First-principles data

Calculations on PtNb2Se6 (C2/m) (+0.8% biaxial strain in the (010) plane) with rev-vdW-DF2 yield an atomic volume of 22 Å³ per atom.
With BEEF-vdW, we obtain for CoCuAl (I4mm) an atomic volume of 12 Å³ per atom.
Calculations on wurtzite-stannite copper cadmium germanium sulfide (+0.5% (010) biaxial strain) with PBEsol yield an atomic volume of 19 Å³ per atom. When unstrained Cu2CdGeS4 (Pmn21) is measured, the volume is 19.85 Å³/atom (diffraction).
With r2SCAN, we obtain for CoRh2Pd2 (I4/mmm) an atomic volume of 14 Å³ per atom.
Calculations on Ni (Fm-3m) with EAM (force field) yield an atomic volume of 11 Å³ per atom. Experiment gives Ni (Fm-3m) a volume of 10.94 Å³/atom (293 K, diffraction).
With HSE06, we obtain for LiCu2AgZrSe4 (P-42m) an atomic volume of 24 Å³ per atom.
With r²SCAN+D3(BJ), we obtain for C10H12O8 (P-1) an atomic volume of 9 Å³ per atom. Experiment gives it a volume of 9.75 Å³/atom (110 K, diffraction).
Calculations on NaLi2Rh3O6 (R-3) with r2SCAN yield an atomic volume of 10 Å³ per atom.
Calculations on HgTe (P63/mmc) (at 1 GPa) with PBEsol yield an atomic volume of 33 Å³ per atom. When HgTe (F-43m) at ambient pressure is measured, the volume is 34.01 Å³/atom (diffraction).
With rev-vdW-DF2, we obtain for Cu4Sb4Se3STe4 (Pm) an atomic volume of 26 Å³ per atom.
With MACE-MPA-0 (machine-learned potential), we obtain for S (elemental sulfur) (Pm-3m) an atomic volume of 17 Å³ per atom. When S (Fddd) is measured, the volume is 25.32 Å³/atom (diffraction).
With PBEsol, we obtain for ZrGe (Pnma) an atomic volume of 18 Å³ per atom.